Calculated properties

We ran rSCAN on rock-salt PbSe (space group Fm-3m, cubic) (-1.2% uniaxial deformation along [111]) and found that its mean atomic volume is 29.3 Å³ per atom. Experimentally, unstrained PbSe (Fm-3m) has a volume of 28.45 Å³/atom (120 K, diffraction).
When Li2LaAlTe4 (space group P2/m) is calculated with r2SCAN, the mean atomic volume is 28.5 Å³ per atom.
We ran SevenNet-0 (machine-learned potential) on NaRbBi2Se4 (space group C2) and found that its ΔHf is -0.71 eV/atom.
We ran LDA on Cs2Na2SeTe (space group P4mm, tetragonal) and found that its ΔHf is -1.21 eV/atom.
We ran vdW-DF-cx on W2Ag2CuAl3 (space group P4mm, tetragonal) and found that its D(E) averaged from about 0.2 eV below to about 0.2 eV above EF is 0.558 states/eV per atom.
When BaGa2S2Se2 (space group Cccm, orthorhombic) is calculated with r2SCAN, the mean atomic volume is 27.8 Å³ per atom.
We ran r2SCAN on Sr6Ag3Al2Sn (space group C2) and found that its mean atomic volume is 33.2 Å³ per atom.
We ran LDA on beta-PbO (space group Pbcm, orthorhombic) ((100) biaxial strain, ε∥ = +1%, ε⊥ = 0) and found that its frequency of the lowest Γ-point optical mode (negative values denote imaginary frequencies) is 27.77 cm⁻¹.
When Sr3TiAl2O9 (space group P-3m1, trigonal) is calculated with vdW-DF-cx, the D(E) averaged from about 0.4 eV below to about 0.4 eV above EF is 0.561 states/eV per atom.
When B1 InN (+1.5% uniaxial deformation along [110]) is calculated with r2SCAN, the frequency of the lowest Γ-point optical mode (negative values denote imaginary frequencies) is 255.2 cm⁻¹.
We ran PET-MAD-S 1.6 (machine-learned potential) on PtPd2Au (space group P4/mmm, tetragonal) and found that its frequency of the lowest Γ-point optical mode (negative values denote imaginary frequencies) is 106.5 cm⁻¹.
We ran SevenNet-l3i5 (machine-learned potential) on CdZn4S2Te3 (space group R3m) and found that its frequency of the lowest Γ-point optical mode (negative values denote imaginary frequencies) is 27.12 cm⁻¹.